First-principles data

According to vdW-DF2, beta-tungsten oxide (W10O29) has a magnetic moment of 0.00 Bohr magnetons per atom.

At the LAK level, Mn5Si3O12 (Ia-3d) shows a magnetic moment of 1.15 Bohr magnetons per atom.

At the vdW-DF-cx level, Heusler SnTiPd2 (No. 225) shows a magnetic moment of 0.00 Bohr magnetons per atom.

According to hybrid DFT (HSE06), CeVO4 (I41/amd) (remark: in its own antiferromagnetic order) has a magnetic moment of 0.00 Bohr magnetons per atom.

According to PBE+D3, LiEuPSe4 (Ama2) (remark: in its own antiferromagnetic order) has a magnetic moment of 0.00 Bohr magnetons per atom.

According to vdW-DF3-opt2, Cr23C6 (No. 225) has a magnetic moment of 0.00 Bohr magnetons per atom.

At the r²SCAN+rVV10 level, fcc Ca (No. 225) shows a magnetic moment of 0.00 Bohr magnetons per atom.

According to vdW-DF3-opt2, W5Si3-type Cr5Si3 has a magnetic moment of 0.00 Bohr magnetons per atom.

According to r²SCANh, VNaSi2O6 pyroxene (remark: in its own antiferromagnetic order) has a magnetic moment of 0.00 Bohr magnetons per atom.

At the vdW-DF-cx level, VOCl (No. 59) (remark: in its own antiferromagnetic order) shows a magnetic moment of 0.00 Bohr magnetons per atom.

According to HSE06+D3, orthorhombic CuGeO3 (remark: in its own antiferromagnetic order) has a magnetic moment of 0.00 Bohr magnetons per atom.

According to OFR2, schreibersite (Fe3P) has a magnetic moment of 1.47 Bohr magnetons per atom. When Fe3P (I-4) is measured, the saturation moment per atom is 1.35 μB.

At the optB88-vdW level, CePO4 (No. 14) shows a magnetic moment of 0.17 Bohr magnetons per atom.

According to RPBE, SnTiNi2 (No. 225) has a magnetic moment of 0.00 Bohr magnetons per atom.

According to DFT-PBEsol, tetragonal CsO2 (I4/mmm) has a magnetic moment of 0.33 Bohr magnetons per atom.

At the r²SCANh level, alpha-Sr shows a magnetic moment of 0.16 Bohr magnetons per atom.

According to PBE+D3, gamma′-Fe4N has a magnetic moment of 1.95 Bohr magnetons per atom. In experiments on it, the saturation moment per atom is 1.78 μB (0 K, absolute saturation).

According to B3LYP, Fe3Y (No. 166) has a magnetic moment of 1.66 Bohr magnetons per atom. Measurements on it find a saturation moment per atom of 1.31 μB.

According to vdW-DF2, marcasite FeTe2 has a magnetic moment of 0.00 Bohr magnetons per atom.

According to HSEsol, CeCo3B2 (P6/mmm) has a magnetic moment of 0.04 Bohr magnetons per atom.

According to optB86b-vdW, monoclinic NiNaO2 has a magnetic moment of 0.25 Bohr magnetons per atom.

According to SCAN, α-Dy (remark: 4f moments left out) has a magnetic moment of 0.20 Bohr magnetons per atom. Experimentally, it has a saturation moment per atom of 10 μB (hcp, 0 K).

At the DFT-PBEsol level, CsCl-type AlRu shows a magnetic moment of 0.00 Bohr magnetons per atom.

According to DFT-PBE, Ni3Ce7 (No. 186) has a magnetic moment of 0.00 Bohr magnetons per atom.